First-principles data

We ran r2SCAN+U+rVV10 on gamma-FeO(OH) [Cmc21] and found that its density is 4.01 g/cm³ and its energy above competing phases is 31 meV/atom. As measured, it has a density of 3.961 g/cm³ (lepidocrocite, X-ray).
We ran r²SCAN on YAuF6 [C2/c, monoclinic] and found that its volume is 16 Å³/atom.
We ran r²SCAN on Ce3EuErN5 [C2/m, monoclinic] and found that its formation energy is -1.7 eV/atom.
When Co7Pd2S8 [R3m] is calculated with r²SCAN, the largest atomic moment is 1.11 μB, the magnetisation is 0.01 T and the size of the spin polarisation at Fermi level is 4 %.
We ran r2SCAN+rVV10 on C3Sb5As [P-1, triclinic] and found that its density is 5.78 g/cm³, its energy above competing phases is 19 meV/atom, its cohesive energy is 4.45 eV/atom and its states at Fermi level is 0.06 per eV per atom.
When CsAu (cesium auride) [Fm-3m, cubic] is calculated with r²SCAN, the formation energy is -0.3 eV/atom.
We ran r²SCAN on BeCN2 [Pnma] and found that its bulk modulus is 107 GPa.
We ran PBEsol+DMFT at 600 K with J = 0.45 eV and a fixed double counting on TiMo4Co3 [R-3m, rhombohedral] (j: 0.45, double counting: fixed, kelvin: 600) and found that its magnetic ions' share of the states at the poorer edge of the gap by DMFT, taken as 0 if there is no gap or a wide band sets it is 0.00 %.
When Ti3ZnC2 MAX phase is calculated with r²SCAN, the volume is 13 Å³/atom.
When Ti6N [R-3, rhombohedral] is calculated with r²SCAN, the net magnetic moment is 0.0 μB/atom.
When Sr3NiZn2Sb4 [P-1, triclinic] is calculated with r²SCAN, the formation energy is -0.8 eV/atom.
When Ca2MgBe6Al3P9 [P63, hexagonal] is calculated with r²SCAN, the shear modulus is 53 GPa and the Young's modulus is 129 GPa.
We ran G0W0 from r2SCAN on TlBaF5 [Pmn21] and found that its theoretical excess of the least direct gap over the band gap by G0W0, before the exciton is 0.00 eV.
When Li7P3S11 [P-1, triclinic] is calculated with r2SCANh, the volume is 20 Å³/atom. When it is measured, the volume is 19.75 Å³/atom (diffraction).
We ran r²SCAN on Ca2FeNbO6 [C2/c, monoclinic] and found that its formation energy is -2.8 eV/atom.
When TiRu2O6 [P21/c, monoclinic] is calculated with r²SCAN, the net magnetic moment is 0.0 μB/atom.